Simulation summary

With DFT-PBEsol, we obtain for the (100) surface of TaVO4 in Cmmm (13.1 Å film) a density of states N(E) averaged over approximately EF ± 0.2 eV of 0.412 states/eV per atom and a spin polarisation of the electronic states near the Fermi level of 67.15 %.
With DFT-PBEsol, we obtain for α-Sn in Fd-3m a V/N of 34.9 Å³/atom. In experiments on it, the volume is 34.19 Å³/atom (diffraction).